First-principles data

When Pb substituting for Ga (site 2 of 3) in monoclinic GaAlO3 [Cm] (1-in-9 replacement) is calculated with rev-vdW-DF2, the computed widest gap near the Fermi level is 1.624 eV and the computed gap between filled and empty levels is 0.000 eV. As measured, GaAlO3 (alloy, R-3c) has a band gap of 6.45 eV (film, XPS energy-loss onset). We ran r2SCAN+rVV10 on hexagonal WCoGe (10-10) [P-62m] (10.4 Å thick) (remark: doubtful: the cells may differ in a second way, such as a distortion that only some of them made, so their differences needn't come from the stated change) and found that its net magnetic moment is 0.19 μB per atom. When Pd substituting for Mg in cubic Mg3N2 [Ia-3] (1-in-24 replacement) is calculated with r²SCAN, the computed gap between filled and empty levels is 0.291 eV. We ran TM on trigonal AgAuPdSn [P3m1] (remark: doubtful: it includes the strain energy of another functional's geometry) and found that its formation energy is -0.10 eV per atom. We ran r2SCAN+rVV10+SOC on Pd2AuSnSb [P3m1] and found that its density of states within about 0.4 eV of the Fermi level is 0.379 states/eV per atom. We ran WC on Zn2CdHgAs8 [C222] (remark: doubtful: it includes the strain energy of another functional's geometry) and found that its energy of mixing from ZnCdAs4 and ZnHgAs4 in the F222 structure is 0.717 meV/atom. When tetragonal CsCuCoS2 (100) [I-4m2] (5.7 Å thick) is calculated with GGA-PBEsol (remark: doubtful), the net magnetic moment is 0.23 μB per atom. When orthorhombic KIO2F2 (100) [Pca21] (4.1 Å thick) is calculated with vdW-DF, the electron affinity is 2.53 eV. We ran LDA on orthorhombic Ir5Rh4 (010) [Immm] (8.1 Å thick) and found that its density of states within about 0.2 eV of the Fermi level is 1.406 states/eV per atom. We ran r2SCAN+rVV10 on a nanosheet of trigonal PtSnMoS6 [P312] (N = 2 layers) and found that its cleavage energy is 0.28 J/m². We ran HSE06 on tetragonal AuIn8 (101) [I4/mmm] (8.2 Å thick) (remark: doubtful: it includes the strain energy of another functional's geometry) and found that its surface energy is 0.35 J/m². When the (11-20) surface of Ga3AlP3Sb [R3m] (6.0 Å film) is calculated with sX-LDA, the ionization potential is 5.52 eV. We ran B1WC on Pb substituting for In in orthorhombic InGaSe2 [Pmma] (1-in-8 replacement) and found that its computed gap between filled and empty levels is 0.000 eV. When α-Cu3V2O8 is calculated with GGA-PBEsol, the lattice constant a is 5.102 Å, the lattice constant b is 5.307 Å and the lattice constant c is 6.546 Å. Experiment gives it a = 5.185, b = 5.345, c = 6.51 Å (triclinic, powder XRD, on the paper's own axes). When cubic MnIr3 [Pm-3m] is calculated with SOGGA, the net magnetic moment is 0.48 μB per atom. When trigonal Au5CuSn6 (11-20) [P-31m] (7.4 Å thick) is calculated with HSE06, the work function is 4.28 eV. When cubic Y2RuCo (110) [Fm-3m] (14.1 Å thick) is calculated with GGA-PBEsol, the surface energy is 1.66 J/m². When monoclinic HfVS2Se2 [C2/m] is calculated with r2SCAN+D3(BJ), the density of states within about 0.2 eV of the Fermi level is 0.345 states/eV per atom, the spin polarisation near the Fermi level is 73.78 % and the largest spin moment on one atom is 1.419 μB. When a neutral vacant Al site in rhombohedral Zr2VAl3 [R-3m] (24-site supercell) is calculated with GGA-PBEsol, the mean outward shift of the defect site's first shell of neighbours is -0.060 Å and the largest shift of a host atom is 0.125 Å. When Sb substituting for Ge (8-fold site) in Pd25Ge9 [P-3] (1 in 9) is calculated with PET-MAD-S 1.6 (machine-learned potential), the substitution energy is 0.30 eV. We ran GGA-PBEsol on monoclinic SrCuNiF6 (100) [C2] (10.8 Å thick) and found that its largest spin moment on one atom is 1.703 μB. When a neutral O vacancy (next to 1 Ga, 1 Mn and 1 Sb) in MnGa2SbO8 [Cmmm] (24-atom cell) is calculated with r²SCAN, the mean outward shift of the defect site's first shell of neighbours is 0.214 Å and the largest shift of a host atom is 0.284 Å. When neutral C in an interstitial position in tetragonal Co8Ge [I4/mmm] (27-site supercell) is calculated with LDA, the density of states within about 0.4 eV of the Fermi level is 1.211 states/eV per atom, the spin polarisation near the Fermi level is -41.79 %, the net spin moment of the cell is 30.05 μB and the largest spin moment on one atom is 1.431 μB. When a thin (001)-oriented layer of La2SnO (about 9 Å thick, orientation given in the ordered crystal's axes, with yttrium in place of the outermost lanthanum) is calculated with HSE06, the density of states within about 0.2 eV of the Fermi level is 0.180 states/eV per atom.